With GGA-PBEsol, we obtain for NaLi3Cl2I2 in C2 a static dielectric constant of 5.2. Calculations on Tl₄RbK₃S₄ in P3m1 with r²SCAN yield a static dielectric constant of 9.6. Calculations on BaRaZrSnO6 in F-43m with GGA-PBEsol yield a static dielectric constant of 26.2. Calculations on Sn₂Be₂P₃As in C2 (-2.4% biaxial strain parallel to (001)) with GGA-PBEsol (remark: doubtful) yield a static dielectric constant of 13.7. Calculations on PtRbO₆I in P312 (+0.8% biaxial strain parallel to (112̄0)) with r²SCAN yield a static dielectric constant of 6.9. When SrIn2O4 (Pnma) is measured, the static permittivity is 11.2 (polycrystal, infrared reflectivity). With r²SCAN, we obtain for strontium indate in P2₁ a static dielectric constant of 11.9. With GGA-PBEsol, we obtain for Ca2Cu4SeS3 in Cm (remark: doubtful) a static dielectric constant of 14.1. With GGA-PBEsol, we obtain for HgYCsF₆ in P312 (+2% uniaxial deformation along [0001]) a static dielectric constant of 7.4.